1. Ca3Mn2CoSi3 (C2/m): DFT (r2SCAN) volume 20.0 Å³ per atom
2. FeH₂Zr₂ (I4/mmm, #139): DFT (r2SCAN) volume 12.3 Å³ per atom
3. Ba2Mn2Sb2O (P63/mmc): DFT (r2SCAN) volume 27.6 Å³ per atom [lab value: volume = 27.50 Å³/atom (diffraction)]
4. Ga₈La₂Pd₉ (R-3m, #166): DFT (r2SCAN) volume 17.0 Å³ per atom
5. CdMg₅Ni₂Sm₂ (C2/m, #12): DFT (r2SCAN) volume 21.3 Å³ per atom
6. B₂Ba₂EuO₆ (Cm, #8): DFT (r2SCAN) volume 14.9 Å³ per atom
7. cubic rhenium trioxide: DFT-PBE volume 13.4 Å³ per atom [lab value: volume = 13.02 Å³/atom (diffraction)]
8. Au₅PmZn (P4/nmm, #129): DFT (r2SCAN) volume 19.1 Å³ per atom